First-principles data

* rhombohedral ZnAlInO4 (space group R3m, #160): MACE-MPA-0 (machine-learned potential) volume per atom 11.6 Å³ per atom
* orthorhombic LiNa5S6 (space group Amm2, #38): DFT (PBE) electron effective mass m* 0.34 m_e
* orthorhombic ordered Hf0.75Zr0.25Se2 (space group Amm2, #38), -1.5% biaxial strain in the (001) plane, other dimensions held: DFT (PBE) (remark: doubtful: the gap is so narrow that the bands may be crossed or inverted) calculated smallest valence-to-conduction band gap at the same k-point 0.117 eV
* VNbCN (space group P3m1): PET-OMAD-S (machine-learned potential) elastic stiffness c44 159.2 GPa
* orthorhombic ZnCdSSe (space group Pmm2, #25), -0.8% uniaxial strain along [001]: DFT (PBE) volume per atom 24.7 Å³ per atom
* orthorhombic Ta2Ti2Si3Ge (space group Pmm2, #25): DFT (PBE) average DOS within approximately ±0.2 eV of the Fermi level 0.503 states/eV per atom
* monoclinic CrMoW2N4 (space group Cm, #8), +0.75% biaxial strain in the (100) plane: DFT (PBE) (remark: doubtful) volume per atom 9.9 Å³ per atom
* orthorhombic Zn3Ag3Si2 (space group Pmm2, #25): PET-OMat-S (machine-learned potential) (remark: doubtful: it relaxed to a cell whose proportions differ from the given one's by over 8%) ΔEf 0.17 eV per atom
* hexagonal MoBr3 (space group P63/mcm, #193): PBE+D3(BJ) lattice parameter along the a axis 6.585 Å, c 5.963 Å, ρ 4.979 g/cm3, average nearest-neighbor distance ⟨dNN⟩ 2.583 Å, shortest center-to-vertex distance in the Mo coordination polyhedron 2.583 Å, maximum distance from Mo to its first-shell neighbors 2.583 Å; vs experimental value: density 4.89 g/cm³ (hexagonal, 298 K)
* t-Bi2Pt, -1% biaxial strain in the (0001) plane: PET-MAD-S 1.6 (machine-learned potential) volume per atom 26.4 Å³ per atom; vs experimental value: unstrained Bi2Pt (Pa-3): volume 25.09 Å³/atom (diffraction)
* trigonal Ti3Sr2BaO9 (space group P-3m1, #164): LDA+U (remark: doubtful) direction-averaged hole mass mh (harmonic mean) 1.087 m_e
* rhombohedral SnSb2Te4 (space group R-3m, #166): rev-vdW-DF2 ΔEf -0.18 eV per atom; vs experimental value: formation enthalpy -140.4 kJ/mol (298 K, EMF)